Calculated properties

HfSe2 (P-3m1), at 2 GPa
functional: r2SCAN meta-GGA
calculated min. direct gap: 1.524 eV
measured: HfSe2 (1T, P-3m1) at ambient pressure: smallest direct gap = 2.02 eV (reflectivity)

tetragonal palladium indium arsenide Pd5InAs (P4/mmm, no. 123), -3% equibiaxial strain in (001)
functional: GGA-PBEsol
out-of-plane strain ε⊥ for the (001) orientation: 3.319 %

orthorhombic FeSbS4 (Cmmm, no. 65)
functional: GGA-PBE
remark: doubtful: the average over energy may be far from the value at the Fermi level itself, and can even change the other way
electronic density of states near the Fermi level (within about 0.4 eV): 0.661 states/eV per atom

rhombohedral Ag2BiPO6 (R3, no. 146), -1.2% [0001] uniaxial strain
functional: PW91
remark: doubtful
electronic density of states near the Fermi level (within about 0.2 eV): 0.196 states/eV per atom

trigonal ordered Mg0.25Cd0.25Zn0.5O (P3m1, no. 156)
functional: WC
conduction-band effective mass: 0.15 m_0

BiSbAs2O10 (P-1), +2% biaxial strain in the (100) plane, other dimensions held
functional: GGA-PBE
harmonic mean of the directional hole effective masses: 2.738 m_0
strain-induced change in total energy: 4.630 meV atom⁻¹
mean in-plane stress (negative in compression): 2.770 GPa

orthorhombic ordered TaAs0.5P0.5 (Imm2, no. 44)
functional: GGA-PBE
formation enthalpy: -0.7 eV/atom

hexagonal silver iodide AgI (P63mc, no. 186), initial structure: P63mc
functional: PBE+D3(BJ)
average volume per atom: 31 Å^3/atom
measured: AgI (P6mm): volume = 34.45 Å³/atom (diffraction)

Hg4MgSeTe4 (R3m)
functional: PET-OMAD-S (machine-learned potential)
average volume per atom: 33 Å^3/atom

rhombohedral ordered MgSi0.5Ge0.5O3 (R3, no. 146)
functional: GGA-PBE
calculated band gap: 4.4 eV

SnSi9 (I-4m2), -0.5% uniaxial strain along [001]
functional: GFN1-xTB (tight binding)
average volume per atom: 23 Å^3/atom

In4NP3 (R3m)
functional: GFN1-xTB (tight binding)
single-crystal elastic constant C44: 19.62 GPa

rhombohedral ordered In0.2Ga0.8As0.4Sb0.6 (R3m, no. 160), +1% equibiaxial strain in (0001)
functional: PBE+D3
calculated band gap: 0.0 eV

trigonal ordered In0.75Ga0.25Se0.75S0.25 (P3m1, no. 156)
functional: PET-OMat-S+D3(BJ) (machine-learned potential)
single-crystal elastic constant C44: 9.56 GPa
Poisson's ratio (Hill): 0.268

trigonal ordered Sn0.5Ge2.5C (P3m1, no. 156)
functional: optB86b-vdW
remark: doubtful: it includes the strain energy of another functional's geometry
formation enthalpy: 0.4 eV/atom

hexagonal Ca-Cu compound CaCu5 (P6/mmm, no. 191)
functional: GGA-PBEsol
electronic density of states near the Fermi level (within about 0.2 eV): 0.436 states/eV per atom